Computed values

We ran PBEsol on AuCu3-type MgPd3 (remark: doubtful) and found that its N(E) within ~0.4 eV of EF is 0.825 states/eV per atom.

We ran LDA on the point defect Sb_Se (site 2 of 3) in Cu2SSe in P3m1 (with 16.7% antimony) and found that its N(E) within ~0.4 eV of EF is 0.326 states/eV per atom.

We ran AM05 on AlRu in R-3m and found that its N(E) within ~0.4 eV of EF is 0.724 states/eV per atom.

We ran WC on the point defect C_B in Fe2B in I4/mcm (with 25% carbon) and found that its N(E) within ~0.4 eV of EF is 0.758 states/eV per atom, its electron spin polarization in an energy window around EF is -22.53 %, its total spin magnetic moment of the cell is 15.08 μB and its highest spin moment of any atom is 1.971 μB.

When a neutral S interstitial in 1T-TiS2 in P-3m1 (under +1.5% of biaxial strain in the (0001) plane, 27-atom cell) is calculated with GFN1-xTB (tight binding), the N(E) within ~0.4 eV of EF is 0.584 states/eV per atom.

When ThNiIn in P-62m is calculated with rVV10, the N(E) within ~0.4 eV of EF is 0.663 states/eV per atom.

We ran rev-vdW-DF2 on TaMoS4 in P-3m1 (remark: doubtful: the average over energy may be far from the value at the Fermi level itself, and can even change the other way) and found that its N(E) within ~0.4 eV of EF is 0.318 states/eV per atom.

We ran SCAN on the point defect Ga_Ni in PtNiAl3 in P3m1 (substitution level 1/6) and found that its N(E) within ~0.4 eV of EF is 0.208 states/eV per atom.

When a neutral C vacancy in Nb4BCP2 in P-3m1 (32-atom cell) is calculated with PBEsol, the N(E) within ~0.4 eV of EF is 0.340 states/eV per atom.

We ran r2SCAN on the point defect Fe_Ru (8-fold site) in Hf3Ru2 in P-3 (substitution level 1/12) and found that its N(E) within ~0.4 eV of EF is 0.735 states/eV per atom.

We ran PBE on the neutral point defect Ni_Pt in PtNiTe2 in R3m (+1.5% biaxial strain in the (0001) plane, 28-atom supercell) and found that its N(E) within ~0.4 eV of EF is 0.543 states/eV per atom.

We ran r²SCAN+D3(BJ) on Nb2MoWS4Se4 in Pm and found that its N(E) within ~0.4 eV of EF is 0.452 states/eV per atom and its mixing energy relative to NbWS2Se2 and NbMoS2Se2 in the Pm structure is 3.910 meV/atom.

When NbRu2Al in Fm-3m is calculated with PBE, the N(E) within ~0.4 eV of EF is 0.120 states/eV per atom.

When a free-standing 2D crystal of YF is calculated with PBEsol (remark: doubtful), the N(E) within ~0.4 eV of EF is 1.084 states/eV per atom.

We ran PBEsol on L12 Cu3Ag in Pm-3m and found that its N(E) within ~0.4 eV of EF is 0.309 states/eV per atom.

We ran PBE on the neutral point defect Co_W in D019 WCo3 (24-atom host supercell) and found that its N(E) within ~0.4 eV of EF is 0.912 states/eV per atom, its electron spin polarization in an energy window around EF is -17.04 %, its total spin magnetic moment of the cell is 12.37 μB and its highest spin moment of any atom is 1.966 μB.

We ran rev-vdW-DF2 on In2SbGa6Al3P12 in C2 and found that its N(E) within ~0.4 eV of EF is 0.086 states/eV per atom.

When Cu7Zn in P2/m is calculated with vdW-DF2, the N(E) within ~0.4 eV of EF is 0.284 states/eV per atom.

When the point defect P_Se (site 1 of 3) in SnPt2Se6 in P-3m1 (substitution level 1/24) is calculated with PBE+D3(BJ), the N(E) within ~0.4 eV of EF is 0.222 states/eV per atom.

When Ta2TiMoC2 in P3m1 is calculated with r2SCAN, the N(E) within ~0.4 eV of EF is 0.483 states/eV per atom.

We ran PBE on Co3S4 in Fd-3m and found that its N(E) within ~0.4 eV of EF is 0.663 states/eV per atom.

We ran PBE on Ti2PtNiSi4 in Pm and found that its N(E) within ~0.4 eV of EF is 0.441 states/eV per atom.

We ran PBE on Hf2Ti2NbN5 in Cm and found that its N(E) within ~0.4 eV of EF is 0.370 states/eV per atom.

We ran PBEsol on the neutral point defect V_Ti in TiZnTe4 in P2/m (24-atom host supercell) and found that its N(E) within ~0.4 eV of EF is 0.499 states/eV per atom.

We ran PBE on InPbAl4 in P2/m and found that its N(E) within ~0.4 eV of EF is 0.474 states/eV per atom and its mixing energy relative to InAl2 and PbAl2 in the P-3m1 structure is 9.797 meV/atom.

When the neutral point defect V_Hf in Hf4Co7Ge6 in Im-3m (34-atom host supercell) is calculated with PBEsol, the N(E) within ~0.4 eV of EF is 0.491 states/eV per atom.

When the point defect Si_Ga in Nb3Ga2 in P4/mbm (with 25% silicon) is calculated with PBE, the N(E) within ~0.4 eV of EF is 0.396 states/eV per atom.

When HfTaTiVSi8 in Cm is calculated with r2SCAN, the N(E) within ~0.4 eV of EF is 0.407 states/eV per atom.

We ran rev-vdW-DF2 on W in Im-3m and found that its N(E) within ~0.4 eV of EF is 0.485 states/eV per atom, its directionally averaged bare plasma frequency is 7.730 eV and its ρ0λ averaged over transport directions is 8.075 10⁻¹⁶ Ω m². Experimentally, it has a plasma energy of 6.4 eV. Experimentally, W (Im-3m) has a product of resistivity and mean free path of 10.1 10⁻¹⁶ Ω m² (film, by Fuchs' model, Fuchs-Sondheimer fit of resistivity against thickness).

We ran PBEsol on Al3Co in Pm-3m and found that its N(E) within ~0.4 eV of EF is 0.400 states/eV per atom, its Hill-averaged shear modulus GH is 67.87 GPa, its isotropic Young's modulus in the Voigt–Reuss–Hill (VRH) scheme is 174.5 GPa, its enthalpy of mixing ΔH_mix with respect to pure Fm-3m aluminum and Fm-3m cobalt is -216.6 meV/atom, its νH is 0.286 and its polycrystalline longitudinal sound velocity is 7.215 km/s.

We ran PBEsol on the point defect O_N (site 2 of 3) in HfZrTiN3 in C2 (substitution level 1/15) and found that its N(E) within ~0.4 eV of EF is 0.385 states/eV per atom.

We ran PBEsol on the neutral point defect V_Pt in fluorite-type PtSn2 in Fm-3m (24-atom host supercell) (remark: doubtful) and found that its N(E) within ~0.4 eV of EF is 0.391 states/eV per atom.